At the DFT (r2SCAN) level, the (11-21) surface of Ni2P in P-62m (no spin) shows a surface formation energy of 1.1 J m-2.
According to DFT (r2SCAN), ThAuSi in P-6m2 has a net spin moment of 0.0 μ_B/atom.
According to DFT (r2SCAN), orthorhombic B2NiSc in Pnma has an average volume per atom of 10 Å³/atom.
According to DFT (PBEsol), monoclinic Nb2SSe2 in P2_1/m has a resistivity of a square wire of width 8 nm at 300 K of 165.6 uOhm cm.
According to r2SCAN+rVV10, tetragonal Nb3S2 in I4/mmm has a charge-current spin polarization Pj (majority spin positive) of 0.00 %, a vF (rms) of 5.53 10⁵ m/s, a minimum plasma frequency over all directions of 2.43 eV, a ρλ product of 14.2 10⁻¹⁶ Ω m², a best-axis resistivity scaling figure of merit ρ0 × λ of 10.6 10⁻¹⁶ Ω m² and a resistivity scaling figure of merit ρ0 × λ (worst axis) of 43.0 10⁻¹⁶ Ω m².
At the DFT (r2SCAN) level, orthorhombic AuK2P in Cmcm shows a r2SCAN phonon thermal conductivity in the a direction at 300 K from Boltzmann transport theory of 1.32 W m-1 K-1, a lattice contribution to the thermal conductivity along b at 300 K (Boltzmann transport, r2SCAN meta-GGA) of 1.08 W m-1 K-1, a lattice contribution to the c-axis thermal conductivity at 300 K from Boltzmann transport theory at the r2SCAN level of 1.03 W m-1 K-1, a phonon mean free path at 50% cumulative lattice thermal conductivity at 300 K (BTE, r2SCAN) of 8.3 nm, an average LTC at 300 K excluding isotope scattering, from r2SCAN Boltzmann transport calculations of 1.14 W m-1 K-1 and a proportion of heat-carrying phonon scattering due to four-phonon interactions in an r2SCAN BTE calculation at 300 K of 15.1 %.
According to DFT (r2SCAN), monoclinic Ag2In2S3Se in C2 has a ρ_calc of 5.07 g/cm3, a decomposition energy (negative if stable) of 2 meV atom⁻¹ and an atomization energy per atom of 3.31 eV atom⁻¹.
According to r2SCAN+U, trigonal F9MnTi2 in P-3m1 has a G-modulus of 32 GPa and a Young's modulus (Y) of 84 GPa.
According to DFT (r2SCAN), triclinic GeLiTe2 in P-1 has an E_f of -0.5 eV atom⁻¹.
According to hybrid DFT (HSE06), gamma-BLiO2 has a theoretical Eg (direct) of 9.29 eV. Experiment gives BLiO2 (P21/c) an optical gap of 7.56 eV (vacuum-UV transmission cutoff).
According to r2SCAN+rVV10, a rhombohedral CdMgSTe(01-18) slab in R3m has a surface formation energy of 0.4 J m-2.
At the hybrid DFT (HSE06) level, orthorhombic Ag2O3 in Fdd2 shows a theoretical Eg (direct) of 1.96 eV and a bandgap calculated with spin–orbit coupling (SOC) of 1.71 eV.
At the DFT (r2SCAN) level, orthorhombic Ga3Sc2 in Fdd2 shows a vF (rms) of 3.23 10⁵ m/s, a plasma frequency for light polarized along a of 3.50 eV, a b-axis plasma energy ħω_p of 2.40 eV and a c-axis plasma energy ħω_p of 3.37 eV.
According to DFT (r2SCAN), tetragonal La4Se3Tl in I4/mmm has a ρ_calc of 6.82 g/cm3, a decomposition energy (negative if stable) of -7 meV atom⁻¹, an atomization energy per atom of 5.01 eV atom⁻¹ and a DOS at EF of 0.36 per eV per atom.
According to the bands' velocities (r2SCAN, with PBEsol's spin-orbit correction), orthorhombic IrOY3 in Cmcm has a plasma energy ħω_p (r2SCAN) of 2.10 eV.
According to DFT (r2SCAN), trigonal Li7Mg2 in P-3m1 has a G-modulus of 6 GPa and a Young's modulus (Y) of 16 GPa.